Simulation summary

[r2SCAN] Y5ScSe6 (space group C2/m): volume = 23.3 Å³ per atom
[r2SCAN] ordered LiHg₀.₅Zn₀.₅Cl₃ (space group R3, No. 146): volume = 20.7 Å³ per atom
[r2SCAN+rVV10] Sr₃I₅Br (space group P2/m, No. 10): volume = 45.0 Å³ per atom
[r2SCAN] PaNp2O6 (space group Immm): volume = 13.5 Å³ per atom
[r2SCAN] Y₂FeIr₄Ge₃ (space group P-4m2, No. 115): volume = 17.5 Å³ per atom
[r2SCAN+rVV10] Na₃CeTh₂Te₆ (space group C2/m, No. 12): volume = 32.4 Å³ per atom
[r2SCAN+U] CsFeInF₆ (space group C2, No. 5): volume = 19.7 Å³ per atom
[r2SCAN+rVV10] GdBi₃O₄Cl₄ (space group Pmm2, No. 25): volume = 18.3 Å³ per atom
[r2SCAN] TiCu₄Zn (space group Pmmm, No. 47): volume = 12.6 Å³ per atom
[r2SCAN+U] CuRuF₆ (space group P-1, No. 2): volume = 12.4 Å³ per atom
[r2SCAN+rVV10] PbZr₄S₈ (space group R-3m, No. 166): volume = 24.6 Å³ per atom
[r2SCAN] Li₃PdNp₂S₆ (space group C2/m, No. 12): volume = 19.7 Å³ per atom
[r2SCAN] KV₂SbO₈ (space group C2/m, No. 12): volume = 15.9 Å³ per atom
[r2SCAN] YSc₂PtAu₂In₃ (space group Amm2, No. 38): volume = 20.9 Å³ per atom
[r2SCAN+rVV10] Na₂TcI₆ (space group R-3, No. 148): volume = 35.7 Å³ per atom
[r2SCAN] Y₆MgFe₂ (space group Immm, No. 71): volume = 26.9 Å³ per atom
[r2SCAN] BaGaF₅ (space group C2/c, No. 15): volume = 16.5 Å³ per atom [measured: BaGaF5 (P212121): volume = 14.02 Å³/atom (diffraction)]
[r2SCAN] Fr₃Rb₂IO₆ (space group C2/m, No. 12): volume = 22.2 Å³ per atom
[r2SCAN+U] Mg₃₀NiMnO₃₂ (space group P4/mmm, No. 123): volume = 9.3 Å³ per atom
[r2SCAN] PdRhTeO₆ (space group P-31c, No. 163): volume = 11.3 Å³ per atom
[r2SCAN+rVV10] CaLa₂I₆ (space group C2/m, No. 12): volume = 40.9 Å³ per atom
[r2SCAN] CaLaGa (space group P63/mmc): volume = 28.8 Å³ per atom
[r2SCAN+rVV10] Pd₂InTe₃ (space group P-3m1, No. 164): volume = 24.5 Å³ per atom
[r2SCAN+U] CuVO₃F (space group P-1, No. 2): volume = 10.9 Å³ per atom